First-principles data

Compound & Symmetry & Case & Theory & Remark & Result & measured \\
\hline
Na$_{4}$TeO$_{5}$ & I4, no. 79 & +1% (110) biaxial strain, out-of-plane dimension fixed & DFT (PBEsol) & - & electron band mass 0.46 m₀ & - \\
ZrTaGaC & P$\bar{3}$m1, no. 164 & - & r2SCAN meta-GGA & - & enthalpy of formation -0.7 eV atom⁻¹ & - \\
Sr$_{2}$ZrPtO$_{6}$ & I4/m, no. 87 & - & SevenNet-l3i5+D3(BJ) (machine-learned potential) & - & lowest optical phonon frequency at Γ (imaginary shown as negative) -70.17 cm^-1 & - \\
Mg$_{2}$CdO$_{3}$ & P2/m, no. 10 & - & MACE-MPA-0 (machine-learned potential) & - & enthalpy of formation -2.2 eV atom⁻¹ & - \\
IrRhCoCu & P3m1, no. 156 & - & revTPSS & - & theoretical band gap 0.0 eV & - \\
IrNiAg3Pt2 & Cm & - & HSE12 & - & magnetic moment 0.4 μ_B/atom & - \\
ZrNb$_{2}$VN$_{4}$ & P2/m, no. 10 & FM state & r2SCAN meta-GGA & - & enthalpy of formation -1.4 eV atom⁻¹ & - \\
Co$_{2}$AgCu$_{3}$ & P4/mmm, no. 123 & - & PET-OMat-S (machine-learned potential) & without LO-TO splitting & ω$_{max}$(Γ) 257 cm^-1 & - \\
Al$_{5}$As$_{2}$Sb$_{3}$ & R3m, no. 160 & - & PET-MAD-S 1.6 (machine-learned potential) & - & cell volume per atom 27 Å³ per atom & - \\
In$_{4}$P$_{3}$Bi & I$\bar{4}$2m, no. 121 & - & HSE06 hybrid DFT & - & enthalpy of formation -0.2 eV atom⁻¹ & - \\
NaSrGeNbO$_{6}$ & F$\bar{4}$3m, no. 216 & - & DFT (PBEsol) & - & enthalpy of formation -2.5 eV atom⁻¹ & - \\
Ag2BiGaSe4 & C2/m & - & PET-OMat-S (machine-learned potential) & - & compression modulus 59 GPa & - \\
Cd4In2AsPN8 & Pm & - & PET-OMat-S (machine-learned potential) & - & cell volume per atom 14 Å³ per atom & - \\
CuMnO$_{2}$ & P$\bar{1}$, no. 2 & (001) plane strained biaxially by -1% & r2SCAN meta-GGA & - & hole effective mass m$_{h}$* harmonically averaged over directions 2.047 m₀; maximum local spin moment 3.685 μ_B; strain-induced change in total energy 1.815 meV atom⁻¹; direction-averaged in-plane stress σ$_{ip}$ (positive for tension) -2.104 GPa & unstrained CuMnO2 (triclinic low-temperature crednerite (C-1 setting), P-1): ordered moment = 3.03 μB (for Mn, 4 K, neutron powder diffraction) \\
Ti3NbRu3Co & P4mm & - & DFT (PBEsol) & - & cell volume per atom 14 Å³ per atom & - \\
ZnNi5 & Cmmm & +3% uniaxial strain along [100] & optB86b-vdW & - & magnetic moment 0.3 μ_B/atom & - \\